Simulation summary

With HSE, we obtain for the niobium vanadium oxide NbVO5 in #31 ((001)-plane biaxial strain: +2.4%) a calculated smallest direct gap of 3.667 eV. With GGA-PBEsol, we obtain for Sb2S5 in Fdd2 a density of 2.655 g/cm³, a mean distance to the nearest neighbour of 2.285 Å, a lattice constant a of 12.28 Å, a lattice constant b of 28.61 Å, a lattice constant c of 5.753 Å and a mean distance from the S site to its first shell of neighbours of 2.261 Å. Measurements on Sb2S5 (amorphous) find a density of 4.12 g/cm³. With GGA-PBEsol, we obtain for Li2Al2SeS3 in #5 a bulk modulus of 45 GPa. Calculations on the chromium nitride Cr4N in #65 with TPSS yield a calculated band gap of 0.00 eV. With GGA-PBEsol, we obtain for the calcium zirconium tin nitride Ca2ZrSnN4 in #10 an energy of formation of -1.06 eV per atom. Calculations on beta-niobium hemicarbide with r²SCAN (remark: without LO-TO splitting) yield a top optical phonon of 641 cm⁻¹. With MS-B86bl, we obtain for SrCuSeF in #129 a volume of 18.7 Å³ per atom. Measurements on SrCuSeF (P4/nmm) find a volume of 18.25 Å³/atom (diffraction). With vdW-DF-cx, we obtain for rubidium tetrachlorocadmate (Rb2CdCl4) in #139 an energy of formation of -2.01 eV per atom.